[PBEsol+SOC] GdTe2 in P4/nmm: net magnetic moment μ = 2.29 μ_B/atom
[HSE06] Co₂PtNi₂, thin (110)-oriented layer, roughly 7 angstroms thick, using the ordered phase's crystallographic axes (remark: doubtful: the cells may be in different spin or electronic states, so their differences needn't come from the stated change): net magnetic moment μ = 1.22 μ_B/atom
[r²SCAN] MnSn(101̄0) surface in P6/mmm, d_slab = 12.3 Å: net magnetic moment μ = 1.57 μ_B/atom
[rev-vdW-DF2] AuFeF₆ in P1̄: net magnetic moment μ = 0.52 μ_B/atom
[PBEsol] FeCo₄(0001) surface in R3̄m, d_slab = 4.0 Å: net magnetic moment μ = 2.02 μ_B/atom
[r²SCAN] TaCr₂S₆ in P3̄1m: net magnetic moment μ = 0.56 μ_B/atom
[LDA] Ba₂NiF₆ in P3̄m1: net magnetic moment μ = 0.22 μ_B/atom
[PBEsol] Zr3As2, (001) film, about 10 Å thick, with Ti for the outermost Zr: net magnetic moment μ = 0.06 μ_B/atom
[PBEsol+SOC] M'-type gadolinium orthotantalate: net magnetic moment μ = 1.16 μ_B/atom; vs experimental value: GdTaO4 (C2/c): saturation moment per atom 1.147 μB (powder, saturating magnetisation at 2 K and 9 T)
[rev-vdW-DF2] OsHBr₄Cl₂ in P1̄: net magnetic moment μ = 0.35 μ_B/atom
[LDA] VPtS₄ in C2/m: net magnetic moment μ = 0.12 μ_B/atom
[HSE06] Mn₂CoBi₃S₆ in C2/m: net magnetic moment μ = 0.70 μ_B/atom